CsMgPO4 (Pnma): calculated and measured properties

Volume
- calculated, DFT-r2SCAN: 17.14 Å³/atom
- calculated, DFT-HSE06: 17.47 Å³/atom
- experiment: 17.02 Å³/atom (293 K, diffraction)